- TaW2Ge2Si4 (Cm), (010) surface, 4.6 Å film: r2SCAN meta-GGA computed energy band gap 0.0 eV
- cubic Mn3Ge (111) surface (Pm-3m), 10.4 Å film: DFT (PBEsol) density of states within about 0.2 eV of the Fermi energy 1.282 states/eV per atom, spin polarization near EF 22.20 %, largest on-site spin moment 1.966 μ_B
- tetragonal InScN2 (P4/mmm): DFT (PBEsol) computed largest eigenvalue gap in the neighborhood of the Fermi level 0.558 eV, computed HOMO-LUMO gap 0.558 eV
- rhombohedral CdZnSe2 (11-20) surface (R3m), 8.3 Å film: HSE06@PBE computed energy band gap 2.5 eV [lab value: bulk CdZnSe2 (alloy, F-43m): band gap = 2.1 eV (experimental value quoted from Adachi's 2009 compilation)]
- GaAlS3 (C2/m), (001) surface, 20.3 Å film: HSE06@PBE computed minimum direct band gap 2.704 eV
- MnPtSb (F-43m), (110) surface, 8.8 Å film: DFT (PBE) average nearest-neighbour interatomic distance 2.625 Å, slab thickness between the outermost nuclei 6.998 Å, separation of the closest pair of atoms 2.529 Å
- tetragonal Bi2Pd: DFT-LDA density of states within about 0.2 eV of the Fermi energy 0.398 states/eV per atom, Fermi-surface average of vF 9.122 10⁵ m/s
- W4S7Te (P3m1), Mo substituting for W (site 4 of 4), 1 in 12: PBE+D3(BJ) cell length a 3.193 Å, lattice parameter c 24.66 Å, average distance from the dopant site to its 6 nearest neighbors 2.415 Å, change in average atomic volume -0.022 %
- rhombohedral LiNbS3 (11-20) surface (R3c), 12.6 Å film: HSE06@PBE valence band maximum below the vacuum level 6.6 eV
- trigonal W2Ag (11-20) surface (P-3m1), 4.6 Å film: DFT-LDA density of states within about 0.2 eV of the Fermi energy 0.919 states/eV per atom
- rhombohedral InGaTe2 (11-20) surface (R-3m), 8.5 Å film: DFT (PBE) vacuum work function 4.5 eV
- hexagonal NbAl (11-20) surface (P-6m2), 5.9 Å film: DFT (PBEsol) computed energy band gap 0.0 eV
- hcp iron: DFT (PBEsol) density of states within about 0.2 eV of the Fermi energy 1.175 states/eV per atom, Fermi-surface average of vF 3.710 10⁵ m/s
- monoclinic AlTaO4 (aluminium tantalate) (C2/c): RPBE (remark: doubtful: it includes the strain energy of another functional's geometry) formation energy from the elements -2.6 eV/atom
- modderite (cobalt arsenide), (010) facet, 5.1 Å film: DFT (PBEsol) surface formation energy 1.6 J/m^2
- tetragonal germania (001) surface, 4.3 Å film: PBEsol+D3(BJ) E_vac − E_CBM 6.2 eV